DFT results

AlAs
functional: DD-RSH-CAM
calculated Eg (direct): 2.858 eV
observed: smallest direct gap = 2.9 eV (zinc blende, photoresponse of surface barrier contact)

ordered In0.75Al0.25As (Pm)
functional: evGW0@r2SCAN
calculated Eg (direct): 0.945 eV

Cs3K2AgSb2 (R-3m), -4.5% biaxial (0001) strain at constant perpendicular cell length
functional: hybrid DFT (HSE06)
calculated Eg (direct): 2.210 eV
strain energy per atom: 23.20 meV atom⁻¹
avg. in-plane stress (+ = tension): -2.182 GPa

ordered Mg0.6Zn0.4Se (I-4m2), +1% [110] uniaxial strain
functional: DFT (PBEsol)
calculated Eg (direct): 1.822 eV